PBEsol predicts that the (111) surface of Cu3Au-type Pt3Ti (6.8 Å film) has a mean distance to the nearest neighbour of 2.691 Å, a distance between the film's outermost nuclei of 4.444 Å and a shortest distance between two atoms of 2.682 Å.
r2SCAN predicts that the Ti-Rh compound Ti2Rh (I4/mcm) has a density of states within about 0.4 eV of the Fermi level of 1.368 states/eV per atom.
PBE gives the point defect Va(Ge)[0] in SiGeO4 (Cmmm) (24-atom cell) a mean outward shift of the defect site's first shell of neighbours of 0.076 Å and a largest shift of a host atom of 0.126 Å.
PBE predicts that a film with its surfaces parallel to the (010) planes of Ir-Pt compound IrPt (about 8 Å thick) has a density of states within about 0.2 eV of the Fermi level of 1.361 states/eV per atom.
PBEsol gives the Mg-Ag compound MgAg (R-3m) a density of states within about 0.4 eV of the Fermi level of 0.319 states/eV per atom.
r2SCAN gives the (10-10) surface of sodium thorium fluoride Na2ThF6 (P-62m) (5.2 Å film) an ionization energy of 8.01 eV.
r2SCAN predicts that a two-dimensional crystal of gallium monosulfide (GaS) has an electron affinity of 3.70 eV.
PBEsol predicts that La substituting for Hf in monoclinic HfO2 (P21/c) (1 in 8) has a net spin moment of the cell of 0.999 μB and a largest spin moment on one atom of 0.095 μB.
HSE06@PBE gives a two-dimensional crystal of GaInSSe (P3m1) (1 layer) an ionization energy of 6.33 eV.
HSE03 gives the (100) surface of titanium tin oxide TiSnO4 (I-4m2) (7.7 Å film) an ionization energy of 8.03 eV.
r2SCAN predicts that the (11-20) surface of HfSiC2 (R3m) (9.9 Å film) has an ionization energy of 3.80 eV.
PBE predicts that the (100) surface of SiGe (Iba2) (10.2 Å film, hydrogen-capped) has an electron affinity of 4.05 eV.
PBEsol+D3 gives the (110) surface of zinc-blende gallium mononitride (6.4 Å film) an electron affinity of 4.05 eV. In experiments on GaN (wurtzite, P63mc), the electron affinity is 4.2 eV.
LDA predicts that the point defect Va(W)[0] in tungsten molybdenum nitride WMoN2 (P6_3/mmc) (32-atom cell) has a density of states within about 0.4 eV of the Fermi level of 0.362 states/eV per atom.
PBE gives the (11-20) surface of Ti2NO (R-3m) (4.5 Å film) (remark: doubtful: it includes the strain energy of another functional's geometry) a surface energy of 2.27 J/m².
PBEsol predicts that rock-salt ZrN (Fm-3m) has a volume of 11.8 Å³ per atom. In the lab, it shows a volume of 11.99 Å³/atom (diffraction).